Formula	Symmetry	System	Method	Remark	Atomic volume [Å³/atom]	expt.
AuCu3	Pmm2	-	PET-OMat-S (machine-learned potential)	-	13.5	AuCu3 (Pm-3m): volume = 13.08 Å³/atom (diffraction)
Pu2SOCl2	P-4m2, no. 115	-	SevenNet-l3i5 (machine-learned potential)	-	20.6	-
BaGd2NiO5	Immm	-	PET-OMat-S (machine-learned potential)	-	14.4	volume = 14.07 Å³/atom (diffraction)
Hf4Mo	R-3m, no. 166	-	HSEsol	-	20.3	-
Pt3Si	C2/m	-	r2SCAN meta-GGA	-	14.9	-
hexagonal W2N3	-	at 1.5 GPa	r²SCAN+D3(BJ)	-	10.9	-
Ag3Al5	Pmmm	-	r2SCAN meta-GGA	-	16.5	-
Ti2Co	I4/mmm, no. 139	under uniaxial strain of -1.2% in the [110] direction	PET-OMat-S (machine-learned potential)	-	14.2	unstrained Ti2Co (Fd-3m): volume = 12.70 Å³/atom (diffraction)
MnFePd2	I4/mmm	-	SevenNet-l3i5 (machine-learned potential)	not the ground state	14.6	-
ZrV2C2	Immm	-	DFT (PBEsol)	-	12.0	-
In3Ga3NP4As	P1, no. 1	(010) in-plane biaxial strain of +1.5%	PET-OMAD-S+D3(BJ) (machine-learned potential)	-	21.0	-
Rb2TlCl5	I4mm, no. 107	-	DFT-LDA	-	30.0	-
perovskite LaNiO3	R-3c, no. 167	(0001) in-plane biaxial strain of +1.5%	HSE06 hybrid DFT	-	11.2	unstrained LaNiO3 (R-3c): volume = 11.25 Å³/atom (diffraction)
Al7P4Sb3	R3, no. 146	(11-20) in-plane biaxial strain of -3%	r2SCAN meta-GGA	-	23.0	-
C6H8F4Hg2N2	P-1	-	rVV10	-	10.1	-
Ca2CrP3	P-1, no. 2	(001) in-plane biaxial strain of -1%	PET-OMAD-S (machine-learned potential)	-	18.7	-
Pd2CoSn4	C2/m, no. 12	(001) in-plane biaxial strain of +1.5%	PET-MAD-S 1.6 (machine-learned potential)	-	20.1	-
Nb5Pd2	I4/mmm, no. 139	-	r2SCAN meta-GGA	-	17.1	-
Hf2Si	P-62m	-	SevenNet-0 (machine-learned potential)	-	19.1	-
CoFe	C2/m, no. 12	(001) in-plane biaxial strain of +1.5%	DFT (PBEsol)	-	10.0	unstrained CoFe (Pm-3m): volume = 11.66 Å³/atom (diffraction)
Li5HF4	R-3m, no. 166	-	DFT-LDA	-	7.6	-
CuCo5Ge3	P6_3/mcm, no. 193	-	PET-OMat-S (machine-learned potential)	-	11.8	-
B19 TiAu	Pmma	-	DFT (PBEsol)	-	16.2	TiAu (Pm-3m): volume = 17.23 Å³/atom (diffraction)
ordered W0.5Mo0.5Pt	Cmmm, no. 65	-	r2SCAN meta-GGA	-	15.3	-
Nb3V	Cmcm	-2% uniaxial strain along [001]	DFT (PBEsol)	-	16.3	-
Ga2Al2AsSb3	Pmm2, no. 25	Pmm2 site ordering	PET-OMAD-S (machine-learned potential)	-	27.2	-
LiNCO	R3m	-	r2SCAN meta-GGA	-	10.8	-
ordered Mg0.8Hg0.2S	R-3m, no. 166	-	revTPSS	-	18.4	-
Ga3SbSTe5	R3m, no. 160	-	rev-vdW-DF2	-	26.8	-
YScSe	P4/nmm, no. 129	(001) in-plane biaxial strain of +0.8%	r2SCAN meta-GGA	-	22.2	-
ZrIr6Al	P4/mmm, no. 123	under uniaxial strain of +1% in the [001] direction	r2SCAN meta-GGA	-	14.8	-
Sc4Mn4PbSi3	I4mm	no spin	HSE06 hybrid DFT	-	16.5	-